Simulation summary

DyGa in Cmcm, orthorhombic
functional: r2SCAN
dω_max/dP: 4.1 cm-1/GPa
Grüneisen parameter γi of the highest-wavenumber mode: 1.51
minimum of −∂ln ωi/∂ln V over modes with ωi ≥ 50 cm-1: 0.9
volumetric elastic modulus: 74 GPa

NaMg₂(SO₃)₂(OH)·H₂O in P1̄, triclinic
functional: r²SCAN+rVV10
dω_max/dP: -24.1 cm-1/GPa
Grüneisen parameter γi of the highest-wavenumber mode: -0.30
minimum of −∂ln ωi/∂ln V over modes with ωi ≥ 50 cm-1: -0.44
volumetric elastic modulus: 45 GPa

Sc₂Co₂₁B₆ in Fm3̄m, cubic
functional: r2SCAN
dω_max/dP: 4.7 cm-1/GPa
Grüneisen parameter γi of the highest-wavenumber mode: 1.74
volumetric elastic modulus: 207 GPa

ordered GeSe₀.₂₅S₀.₇₅ in P1̄, triclinic
functional: r²SCAN+rVV10
dω_max/dP: -0.9 cm-1/GPa
Grüneisen parameter γi of the highest-wavenumber mode: -0.07
minimum of −∂ln ωi/∂ln V over modes with ωi ≥ 50 cm-1: -0.4
volumetric elastic modulus: 26 GPa

Sc₂C in P3̄m1, trigonal
functional: r2SCAN
dω_max/dP: 6.0 cm-1/GPa
Grüneisen parameter γi of the highest-wavenumber mode: 1.11
minimum of −∂ln ωi/∂ln V over modes with ωi ≥ 50 cm-1: 0.77
volumetric elastic modulus: 80 GPa

ordered Cd₀.₅Zn₀.₅Se in P4̄m2, tetragonal
functional: r²SCAN+rVV10
dω_max/dP: 7.3 cm-1/GPa
Grüneisen parameter γi of the highest-wavenumber mode: 2.17
minimum of −∂ln ωi/∂ln V over modes with ωi ≥ 50 cm-1: -2.4
volumetric elastic modulus: 60 GPa

rhombohedral Cr₂Se₃ in R3̄, rhombohedral
functional: r2SCAN
dω_max/dP: 4.7 cm-1/GPa
Grüneisen parameter γi of the highest-wavenumber mode: 1.00
minimum of −∂ln ωi/∂ln V over modes with ωi ≥ 50 cm-1: 0.1
volumetric elastic modulus: 62 GPa

α-HgS
functional: r²SCAN+rVV10
dω_max/dP: -3.6 cm-1/GPa
Grüneisen parameter γi of the highest-wavenumber mode: -0.26
minimum of −∂ln ωi/∂ln V over modes with ωi ≥ 50 cm-1: -0.81
volumetric elastic modulus: 24 GPa
lab value: bulk modulus = 19.4 GPa (powder, high-pressure X-ray diffraction to 20 GPa)

BaAgSb in P6₃/mmc, hexagonal
functional: r²SCAN+rVV10
dω_max/dP: 5.9 cm-1/GPa
Grüneisen parameter γi of the highest-wavenumber mode: 1.70
minimum of −∂ln ωi/∂ln V over modes with ωi ≥ 50 cm-1: -0.8
volumetric elastic modulus: 44 GPa

NiSb₂O₄ in P4₂/mbc, tetragonal
functional: r²SCAN+U
dω_max/dP: 6.3 cm-1/GPa
Grüneisen parameter γi of the highest-wavenumber mode: 0.55
minimum of −∂ln ωi/∂ln V over modes with ωi ≥ 50 cm-1: -3.4
volumetric elastic modulus: 64 GPa

MnSc₂S₄ in Fd3̄m, cubic
functional: r2SCAN
dω_max/dP: 7.3 cm-1/GPa
Grüneisen parameter γi of the highest-wavenumber mode: 1.54
minimum of −∂ln ωi/∂ln V over modes with ωi ≥ 50 cm-1: -1.0
volumetric elastic modulus: 76 GPa

Ni₃S₂ in R32, rhombohedral
functional: r2SCAN
dω_max/dP: 5.2 cm-1/GPa
Grüneisen parameter γi of the highest-wavenumber mode: 2.00
minimum of −∂ln ωi/∂ln V over modes with ωi ≥ 50 cm-1: 1.23
volumetric elastic modulus: 138 GPa